How well do first-principles methods describe Gd2TeO6 (P212121)?

### Volume
| source | value | notes |
|---|---|---|
| DFT (r2SCAN) | 13.67 Å³/atom | calculated |
| hybrid DFT (HSE06) | 13.66 Å³/atom | calculated |
| lab | 13.61 Å³/atom | diffraction |